crystal; space group; measured; theory; result
lautite (CuAsS); -; volume 19.35 Å³/atom (298 K, diffraction); r2SCAN+rVV10; V/N 19.0 Å³ per atom
LiTiN3; C2/m; -; r²SCAN; net magnetization 0.00 μ_B/atom
RhTe3; C2/m; -; r2SCAN+D4; formation energy from the elements -0.33 eV atom⁻¹
LiGaO2; I4_1/amd; LiGaO2 (Pna21): volume 10.75 Å³/atom (diffraction); r²SCAN; V/N 8.7 Å³ per atom
YTe7; Pm-3m; -; PBE; V/N 32.9 Å³ per atom
CaZnBeN2; P3m1; -; a fit to the RPA's screening (on r2SCAN's bands); range-separation parameter 1.42 Å⁻¹
SrTi3Sn5; P6/mmm; -; r²SCAN; "ρ 6.32 g cm⁻³; energy relative to the most stable decomposition products 72 meV/atom; E_coh 3.95 eV atom⁻¹; DOS at the Fermi level 0.54 per eV per atom"
antiperovskite Sc3InN; Pm-3m; -; phonons alone in PBEsol, at 300 K; electron λ_mfp(300 K) 10.8 nm